Simulation summary

CuInP2Se6 (P-31c); r2SCAN+rVV10; average volume per atom 23.4 A^3/atom
InNbO3 (I-42d); DFT (r2SCAN); average volume per atom 15.1 A^3/atom
HgHfF6 (R-3); r2SCAN0; average volume per atom 18.4 A^3/atom
LiMnAs (P4/nmm); DFT (PBE); average volume per atom 16.4 A^3/atom; vs lab value: volume = 18.72 Å³/atom (diffraction)
ZrVGe (I4/mmm); DFT (r2SCAN); average volume per atom 17.1 A^3/atom
PbPdO4 (P2/m); DFT (r2SCAN); average volume per atom 12.2 A^3/atom
Na2NiO2 (Cmc21); DFT (PBEsol); average volume per atom 11.7 A^3/atom; vs lab value: volume = 11.84 Å³/atom (diffraction)
Na3As-type K3As (P63/mmc); DFT (PBE); average volume per atom 38.6 A^3/atom; vs lab value: volume = 36.99 Å³/atom (diffraction)